Within GGA-PBEsol, In2B4As3N3 (P3m1) is found to have an average DOS within approximately ±0.4 eV of the Fermi level of 0.142 states/eV per atom.
Within PBEsol+DMFT, L12 Ni3V is found to have a highest long-lived on-site d-electron moment in the paramagnetic (PM) phase of 0.993 μB, a maximum short-time (τ = 0) d-shell moment of 2.084 μB and a ratio of the quasiparticle effective mass to the band mass of 1.736.
PtTi6Te2 (#189) was studied in GGA-PBEsol (remark: without LO-TO splitting), where its highest Γ-point phonon frequency equals 308 cm⁻¹.
ZrWSn2Se4S4 (P-1) was studied in r²SCAN, where its ΔH_f equals -0.7 eV per atom.
HgTi2I2Br2 (#12) was studied in HSEsol, where its calculated bandgap equals 0.5 eV.
Within r²SCAN, Zn5MgSe4Te2 (#156) (remark: without LO-TO splitting) is found to have a highest Γ-point phonon frequency of 293 cm⁻¹.
Within r²SCAN+D3(BJ), SnBr2I2 (C2/c) (at 3 GPa) is found to have an atomic volume of 34 Å³ per atom.
Zr2AgGa (P4/mmm) was studied in GGA-PBEsol (remark: without LO-TO splitting), where its highest Γ-point phonon frequency equals 218 cm⁻¹.
Within HSE06+D3, Al2S2IBr (Cm) (+2.4% shear strain between [010] and [100]) is found to have an average nearest-neighbor distance ⟨d_NN⟩ of 2.310 angstrom, a minimum first-shell distance around S of 2.304 angstrom and a longest S–neighbour distance in the first coordination sphere of 2.311 angstrom.
Cu2Sb-type AlMnGe (#129) ((110) in-plane biaxial strain of +2%) was studied in r²SCAN+rVV10, where its atomic volume equals 15 Å³ per atom. Experiment gives unstrained AlMnGe (P4/nmm) a volume of 15.15 Å³/atom (diffraction).
Within GFN1-xTB (tight binding), 3R-NbSe2 (remark: doubtful: it relaxed to a cell whose proportions differ from the given one's by over 8%; without LO-TO splitting) is found to have a highest Γ-point phonon frequency of 269 cm⁻¹.
AgScSrTe3 (#63) was studied in HSE (remark: without LO-TO splitting), where its highest Γ-point phonon frequency equals 217 cm⁻¹.